Calculated properties

Calculations on half-Heusler LiZnSb with PBEsol yield a volume of 20.9 Å³ per atom.

Calculations on InGa<sub>4</sub>As<sub>5</sub> (11-20) (R3m) (thickness t = 8.1 Å) with PBEsol yield an ionization energy of 4.97 eV.

With PBE, we obtain for Hf<sub>2</sub>CN (P4/mmm) a density of states within about 0.4 eV of the Fermi level of 0.206 states/eV per atom.

With MACE-MPA-0 (machine-learned potential), we obtain for a neutral Rh vacancy in TaRhCo2 (P4/mmm) (32-atom cell, from the pure elements) a formation energy of 2.67 eV.

Calculations on BiSb3S2Te4 (Cm) with SevenNet-l3i5+D3(BJ) (machine-learned potential) yield a bulk modulus of 38 GPa.

Experimentally, Nb (Im-3m) has a volume of 18.56 Å³/atom (diffraction). With PBEsol, we obtain for Nb (Im-3m) a volume of 17.5 Å³ per atom.

In experiments on SnS2 (P-3m1), the ionisation energy is 6.54 eV. With revTPSS, we obtain for a 2D form of 2H-SnS<sub>2</sub> (P-3m1) (2L) an ionization energy of 6.79 eV.

When TiC (Fm-3m) is measured, a = 4.329 Å (face-centred cubic) and the density is 4.91 g/cm³ (293 K). With PBEsol, we obtain for rock salt TiC a lattice constant a of 4.295 Å, a density of 5.021 g/cm³, a mean distance to the nearest neighbour of 2.147 Å and a shortest distance between two atoms of 2.147 Å.

Calculations on Pd<sub>7</sub>Se<sub>2</sub> (0 1 0) (P2<sub>1</sub>/c) (thickness t = 5.3 Å) with PBEsol yield a mean distance to the nearest neighbour of 2.417 Å, a distance between the film's outermost nuclei of 5.152 Å and a shortest distance between two atoms of 2.346 Å.

Calculations on a 2D form of HfTaSe<sub>4</sub> (C2/m) (2L) with PBE+D3(BJ) yield a cleavage energy of 0.56 J/m².

Calculations on a neutral O interstitial in WO3 (P4/mmm) (under +2% of biaxial strain in the (001) plane, 32-atom cell, O-rich) with WC (remark: doubtful: it includes the strain energy of another functional's geometry) yield a formation energy of 2.90 eV.

With MACE-MPA-0 (machine-learned potential), we obtain for CuPt-ordered In<sub>2</sub>AsSb (11-20) (R3m) (thickness t = 6.8 Å) a surface energy of 0.42 J/m².

Calculations on K<sub>3</sub>RbTa<sub>4</sub>O<sub>12</sub> (C2) with LDA (remark: doubtful: it includes the strain energy of another functional's geometry) yield a formation energy of -3.04 eV per atom.

With r²SCAN, we obtain for Ti<sub>Ta</sub><sup>0</sup> in TaTiSe<sub>4</sub> (P-6m2) (24-atom simulation cell, with respect to the elemental phases) (remark: doubtful: it includes the strain energy of another functional's geometry) a formation energy of -0.68 eV.

Calculations on a neutral P-on-Cd antisite (3-fold site) in KCd4P3 (R-3m) (under -3% of biaxial strain in the (0001) plane, 32-atom cell, from the pure elements) with PET-OMat-S+D3(BJ) (machine-learned potential) yield a formation energy of 1.11 eV.

With HSE06@PBE, we obtain for YOCl (1 0 1) (P4/nmm) (thickness t = 6.6 Å) an electron affinity of 1.62 eV.

Calculations on V<sub>Ta</sub><sup>0</sup> in Ta<sub>2</sub>NbSi<sub>6</sub> (C222) (simulation box of 36 atoms) with WC yield a density of states within about 0.4 eV of the Fermi level of 0.295 states/eV per atom.

Calculations on HfTiSi8C10 (Cm) with PBEsol0 (remark: doubtful: it includes the strain energy of another functional's geometry) yield an energy of mixing from TiSi4C5 and HfSi4C5 in the Imm2 structure of 0.272 meV/atom.

Calculations on a thin (010)-oriented layer of Cu<sub>2</sub>Al<sub>3</sub> (film thickness ~9 Å, {331}-oriented with respect to the parent cubic axes) with optB88-vdW yield a work function of 4.05 eV.

With mBJ, we obtain for K<sub>2</sub>MnTe<sub>2</sub> (Ibam) a magnetic moment of 1.00 μB per atom.

With PET-MAD-S 1.6 (machine-learned potential), we obtain for Ti<sub>Cu</sub><sup>0</sup> in TiCu (P4/nmm) (-1.5% biaxial (001) strain, 32-atom supercell, Cu-rich conditions) a formation energy of 1.48 eV.

Calculations on B4 ZnO (10-10) (thickness t = 5.7 Å) with vdW-DF-cx (remark: doubtful: it includes the strain energy of another functional's geometry) yield a surface energy of 1.01 J/m².

As measured, bulk LiBi (P4/mmm) has a band gap of 0 eV (a metal, no gap). With PBEsol, we obtain for LiBi (1 1 0) (P4/mmm) (thickness t = 18.8 Å) a calculated band gap of 0.00 eV.

Calculations on V<sub>N</sub><sup>0</sup> (next to 1 Ge and 2 Hf) in Hf<sub>3</sub>Ge<sub>3</sub>N<sub>8</sub> (R3) (simulation box of 28 atoms) with PBE yield a net spin moment of the cell of 1 μB and a largest spin moment on one atom of 0.330 μB.